Calculated properties

| Compound | Symmetry | Case | experiment | Functional | Remark | Calculated minimum direct energy gap [eV] |
|---|---|---|---|---|---|---|
| monoclinic Sn3GeSe8 | P2/m | 2D form, 1-layer | - | revPBE+D3(BJ) | - | 0.712 |
| rock-salt SnTe | Fm-3m | (110) surface, 13.6 Å film | bulk SnTe (NaCl type, Fm-3m): band gap = 0.18 eV (300 K) | HSE06@PBE | - | 0.781 |
| orthorhombic Sn2SSe | Pmc21 | 2D form, 3L | - | GLLB-SC | - | 1.626 |
| trigonal Zn2CdS2Se | P3m1 | (11-20) surface, 5.9 Å slab | - | HSE06@PBE | - | 2.977 |
| trigonal GaInSSe | P3m1 | 2D form, 4L | - | HSE06@PBE | - | 1.533 |
| CsTlP2S6 | Imm2 | (100) surface, 10.6 Å film | - | DFT-PBE | - | 1.602 |
| Cd2SSe | R3m | - | - | HSE06@PBE | - | 1.542 |
| α-quartz SiO2 | - | (0001) surface, 5.5 Å slab | bulk SiO2 (P42/mnm): optical gap = 8.75 eV (single crystal, 290 K, optical absorption threshold) | DFT-HSE06 | - | 5.278 |
| In2TeS | Pmn21 | (110) surface, 7.8 Å film | - | DFT-PBE | - | 0.800 |
| InGa3AsPSb2 | Cm | (010) surface, 8.4 Å film | - | DFT-PBEsol | - | 1.167 |
| chalcopyrite NaPN2 | I-42d | (110) surface, 10.5 Å film | - | HSE06+D3(BJ)-ATM | - | 4.602 |
| rhombohedral Al2PAs | R3m | (11-20) surface, 9.9 Å slab | - | revPBE | - | 1.281 |
| orthorhombic GeSiO4 | Cmmm | (010) surface, 6.2 Å slab | - | DFT (LDA) | - | 2.228 |
| RbCl | Pm-3m | (110) surface, 13.7 Å film | bulk RbCl (NaCl type, Fm-3m): band gap = 8.2 eV | HSE06@PBE | - | 5.558 |
| trigonal SiH | P-3m1 | 2D form, 1-layer | - | DFT (LDA) | - | 2.333 |
| corundum-type In2O3 | - | (0001) surface, 7.2 Å slab | bulk In2O3 (cubic, Ia-3): band gap = 2.8 eV | DFT (LDA) | - | 1.635 |
| trigonal SnGe2SSe2 | P3m1 | - | - | HSE03 | doubtful: the gap is so narrow that the bands may be crossed or inverted | 0.042 |
| CaH2O2 | P-3m1 | sheet, 2 layers | - | HSE06@PBE | - | 5.373 |
| zinc-blende GaN | F-43m | (110) surface, 4.8 Å film | bulk GaN (cubic, F-43m): band gap = 3.3 eV | PBE0@PBE | - | 3.526 |
| tetragonal Al2Ga3As3Sb2 | I-4m2 | (100) surface, 8.4 Å slab | - | DFT-PBE | - | 0.717 |
| trigonal Cd2AsI | P3m1 | 2D form, 1-layer | - | r2SCAN+D3(BJ) | - | 0.655 |
| ScAlN2 | Pmmn | - | - | DFT-PBEsol | - | 0.795 |
| trigonal ZnBeO2 | P3m1 | (11-20) surface, 5.9 Å slab | - | DFT-HSE06 | - | 4.231 |
| orthorhombic ZnCd2Te3 | Imm2 | (010) surface, 6.7 Å slab | - | optB88-vdW | - | 1.632 |
| orthorhombic Zn3CdMgSe5 | Imm2 | (100) surface, 4.1 Å slab | - | HSEsol | - | 3.133 |
| CuPt-ordered GaInAs2 | R3m | (11-20) surface, 6.3 Å slab | Ga0.5In0.5As (alloy, F-43m): band gap = 0.72 eV (polycrystal, 300 K, direct, n = 5e16 to 2.5e18 cm-3, photoconductivity) | DFT-r2SCAN | - | 0.994 |
| ZrGeTe4 | Cmc21 | (110) surface, 11.5 Å film | - | DFT-PBE | - | 0.523 |
| rhombohedral Al4InP5 | R3m | (11-20) surface, 7.8 Å slab | - | HSE03 | - | 2.114 |
| MoO3-II | P21/m | - | MoO3 (orthorhombic alpha-MoO3, Pnma): smallest direct gap = 3.2 eV (nanostructure, diffuse reflectance spectroscopy) | vdW-DF-cx | - | 2.552 |
| beta-InSe | - | 2D form, 2L | InSe (P63/mmc): band gap = 1.34 eV (as the energy of the lowest free exciton, at 17 K, by optical absorption, on a single crystal) | DFT-HSE06 | - | 1.827 |
| trigonal Al2InSb3 | P3m1 | (11-20) surface, 8.8 Å slab | - | DFT (LDA) | - | 1.104 |
| tetragonal Zn2MgS2Se | I-4m2 | (100) surface, 6.0 Å slab | - | HSE06@PBE | - | 3.164 |